crystal  symmetry  case  method  calculated smallest direct gap [eV]  measured
LiF  Fm-3m  (001) surface, 10.0 Å film  HSE06@PBE  8.836  bulk LiF (Fm-3m): band gap 13.7 eV (single crystal, direct)
WMoS2Se2  Pm  -  r²SCAN+rVV10  1.604  WMoS2Se2 (alloy, P63/mmc): optical gap 1.74 eV (nanostructure, UV-Vis absorbance)
Cd2SeTe  P3m1  (11-20) surface, 8.8 Å film  HSEsol  2.366  -
In2Ga3As5  I-4m2  (100) surface, 8.2 Å film  r²SCAN  1.290  Ga0.6In0.4As (alloy, F-43m): band gap 0.9 eV (polycrystal, direct, n-type, extrapolated to 0 K, optical absorption)